compound  symmetry  case  method  remark  result  observed
carbon dioxide phase III  -  -  HSE06+D3  doubtful: two programs disagree under rVV10  volume 15 Å³/atom  CO2 (Pa-3): volume 14.82 Å³/atom (150 K, diffraction)
ZrSnPt2Se8  P1  +2% biaxial strain in the (001) plane, other dimensions held  GW (G0W0 from r2SCAN)  -  theoretical smallest direct gap 1.613 eV  -